NaPO3 (P21/c): calculated and measured properties

Density. Calculations give 2.81 g/cm³ with r2SCAN. Measurements give 2.5 g/cm³ (Kurrol's salt, monoclinic, single crystal, pycnometry or flotation) and 2.54 g/cm³ (Kurrol's salt, monoclinic, single crystal, pycnometry or flotation).

Volume. Calculations give 12.06 Å³/atom with r2SCAN. In the lab it is 13.12 Å³/atom (diffraction) and 13.00 Å³/atom (diffraction).